{"compound": "strontium gallium tin hydride (SrGaSnH)", "space_group": "No. 156", "system": "+1.5% uniaxial deformation along [0001]", "method": "DFT-PBEsol", "compression modulus [GPa]": 43}
{"compound": "aluminum nitride (AlN)", "system": "external pressure of 1.5 GPa", "method": "DFT-PBEsol", "harmonic average of the effective mass of holes over crystal directions [m0]": 0.654, "G_VRH [GPa]": 119.4, "isotropic Young's modulus in the Voigt–Reuss–Hill (VRH) scheme [GPa]": 300.7, "elastic tensor component C11 [GPa]": 386.2, "elastic tensor component C12 [GPa]": 143.5, "lab value": "AlN (P63mc) at ambient pressure: shear modulus 131 GPa (ceramic, average over several tests, plate impact tests), C11 410 GPa; AlN (hexagonal, P63mc) at ambient pressure: Young's modulus 350 GPa (ceramic, approximate); AlN (wurtzite, P63mc) at ambient pressure: C12 149 GPa (298 K)"}
{"compound": "LiC", "space_group": "Immm", "system": "+1.6% biaxial strain in the (001) plane", "method": "DFT-PBEsol", "G_VRH [GPa]": 28.74, "isotropic Young's modulus in the Voigt–Reuss–Hill (VRH) scheme [GPa]": 69.45, "E_strain [meV atom⁻¹]": 2.090, "half-trace of the in-plane stress tensor (compression negative) [GPa]": 1.941, "VRH Poisson's ratio": 0.208}
{"compound": "cadmium chloride (CdCl2)", "space_group": "No. 58", "method": "DFT-PBEsol", "G_VRH [GPa]": 13.54, "isotropic Young's modulus in the Voigt–Reuss–Hill (VRH) scheme [GPa]": 35.78, "VRH Poisson's ratio": 0.321, "polycrystalline longitudinal sound velocity [km s⁻¹]": 3.517, "isotropic aggregate VS [km s⁻¹]": 1.805}
{"compound": "RhPtIr2", "space_group": "P4/mmm", "method": "PET-OMat-S (machine-learned potential)", "softest optical mode frequency at q = 0 (negative if unstable) [1/cm]": 101.3}
{"compound": "K4Mg4Sb3P", "space_group": "I4mm", "method": "DFT-PBEsol", "G_VRH [GPa]": 15.81, "isotropic Young's modulus in the Voigt–Reuss–Hill (VRH) scheme [GPa]": 38.99, "maximum zone-centre phonon frequency ω_max of the modelled cell [1/cm]": 295.5, "formation energy referenced to the P4/nmm phases of KMgSb and KMgP [meV atom⁻¹]": 14.11, "VRH Poisson's ratio": 0.233, "polycrystalline longitudinal sound velocity [km s⁻¹]": 3.878}
{"compound": "sodium yttrium selenide (NaYSe2)", "space_group": "No. 166", "system": "(0001) biaxial strain, ε = -0.8%", "method": "DFT-PBEsol", "unit-cell parameter a [Å]": 4.053, "cell parameter along the c axis [Å]": 20.82, "density [g/cm3]": 4.538, "mean nearest-neighbour distance [Å]": 2.876, "d_min(Se–first shell) [Å]": 2.837, "longest Se–neighbour distance in the first coordination sphere [Å]": 2.993, "lab value": "unstrained NaYSe2 (NaFeO2 type, R-3m): a = 4.118, c = 20.82 Å"}
{"compound": "HfTi2CN2", "space_group": "No. 156", "method": "PET-MAD-S 1.6 (machine-learned potential)", "volume [Å3/atom]": 10.5}
{"compound": "β-cristobalite SiO2", "space_group": "No. 122", "system": "(001) biaxial strain, ε = +0.75%", "method": "DFT-PBEsol", "compression modulus [GPa]": 23, "lab value": "unstrained SiO2 (amorphous, silica glass): bulk modulus 37 GPa"}
{"compound": "breithauptite (NiSb)", "space_group": "P63/mmc", "method": "DFT-r2SCAN", "product of resistivity and electron mean free path, averaged over directions [10⁻¹⁶ Ω m²]": 10.20, "bulk resistivity × MFP, basal plane [10⁻¹⁶ Ω m²]": 9.981, "ρ0λ along c [10⁻¹⁶ Ω m²]": 10.68, "VRH Poisson's ratio": 0.297, "polycrystalline longitudinal sound velocity [km s⁻¹]": 4.804, "isotropic aggregate VS [km s⁻¹]": 2.580}
{"compound": "rock-salt CaSe", "space_group": "No. 225", "system": "+2.25% uniaxial deformation along [001]", "method": "DFT-PBEsol", "VRH Poisson's ratio": 0.220, "polycrystalline longitudinal sound velocity [km s⁻¹]": 4.922, "isotropic aggregate VS [km s⁻¹]": 2.950, "Debye temperature ΘD from the average sound velocity [K]": 329.4}
{"compound": "rock-salt LiCl", "method": "DFT (LDA)", "G_VRH [GPa]": 27.36, "isotropic Young's modulus in the Voigt–Reuss–Hill (VRH) scheme [GPa]": 67.15, "elastic tensor component C11 [GPa]": 76.90, "elastic tensor component C12 [GPa]": 23.09, "elastic tensor component C44 [GPa]": 27.67, "lab value": "shear modulus 19.23 GPa (NaCl structure, polycrystal, 298 K, Voigt-Reuss-Hill average of single-crystal constants, from single-crystal elastic constants), Young's modulus 47.97 GPa (NaCl structure, polycrystal, 298 K, Voigt-Reuss-Hill average of single-crystal constants, from single-crystal elastic constants), C11 49.27 GPa (single crystal, 300 K), C12 23.1 GPa (single crystal, 295 K), C44 24.9 GPa (rock salt, single crystal)"}
{"compound": "antifluorite Mg2Sn", "space_group": "Fm-3m", "system": "-1.5% biaxial strain in the (001) plane", "method": "DFT-PBEsol", "volume [Å3/atom]": 25.1, "lab value": "unstrained Mg2Sn (Fm-3m): volume 25.73 Å³/atom (diffraction)"}
{"compound": "scandium indium gallium nitride (ScInGaN3)", "space_group": "No. 156", "method": "DFT-PBEsol", "electron effective mass [m0]": 0.37}
{"compound": "InB3P4", "space_group": "No. 121", "method": "DFT (LDA)", "remark": "without LO-TO splitting", "highest optical phonon frequency at Γ [1/cm]": 738}
{"compound": "K2NiF4-type Ba2SnO4", "system": "+1.6% uniaxial deformation along [001]", "method": "rigid-ion Morse (force field)", "volume [Å3/atom]": 16.5, "lab value": "unstrained Ba2SnO4 (I4/mmm): volume 16.17 Å³/atom (diffraction)"}
{"compound": "rock-salt PbTe", "method": "DFT-PBEsol", "VRH Poisson's ratio": 0.247, "polycrystalline longitudinal sound velocity [km s⁻¹]": 3.127, "isotropic aggregate VS [km s⁻¹]": 1.812, "Debye temperature ΘD from the average sound velocity [K]": 185.8, "lab value": "Poisson's ratio 0.256 (isotropic average of measured elastic constants), longitudinal speed of sound 2900 m/s (NaCl type), transverse speed of sound 1600 m/s (NaCl type), Debye temperature 130 K (calorimetric)"}
{"compound": "gallium aluminum arsenide (GaAlAs2)", "space_group": "No. 156", "system": "external pressure of 8 GPa", "method": "DFT-PBEsol", "softest optical mode frequency at q = 0 (negative if unstable) [1/cm]": 45.13, "mean κ_lat (T = 300 K) [W m-1 K-1]": 25.78, "lattice thermal conductivity κ⊥ (normal to c) at 300 K [W m-1 K-1]": 27.07, "direction-averaged lattice contribution to the thermal conductivity at 300 K with every element isotopically pure [W m-1 K-1]": 26.11, "lab value": "Al0.5Ga0.5As (alloy, F-43m) at ambient pressure: thermal conductivity 11 W/(m K) (alloy)"}
{"compound": "Pt", "method": "DFT (LDA)", "mean density of states in a window of roughly ±0.4 eV centred on EF [states/eV per atom]": 1.495}
{"compound": "VWCP", "space_group": "No. 160", "method": "RPBE", "formation enthalpy [eV/atom]": -0.30}
{"compound": "indium scandium nitride (InScN2)", "space_group": "No. 160", "method": "DFT-PBEsol", "static dielectric constant κ": 12.6}
{"compound": "CrB-type CaSi", "space_group": "No. 63", "method": "PBE+D3(BJ)", "volume [Å3/atom]": 22.7, "lab value": "volume 24.22 Å³/atom (diffraction)"}
{"compound": "body-centered cubic Ag", "method": "DFT-PBEsol", "density [g/cm3]": 10.68, "mean nearest-neighbour distance [Å]": 2.793, "unit-cell parameter a [Å]": 3.225, "shortest interatomic distance involving Ag [Å]": 2.793, "lab value": "Ag (Fm-3m): density 10.49 g/cm³ (at STP)"}
{"compound": "YSeH", "space_group": "No. 187", "system": "+1.6% uniaxial deformation along [11-20]", "method": "AM05", "E_strain [meV atom⁻¹]": 2.064, "applied uniaxial stress (σ > 0 for tension) [GPa]": 2.508}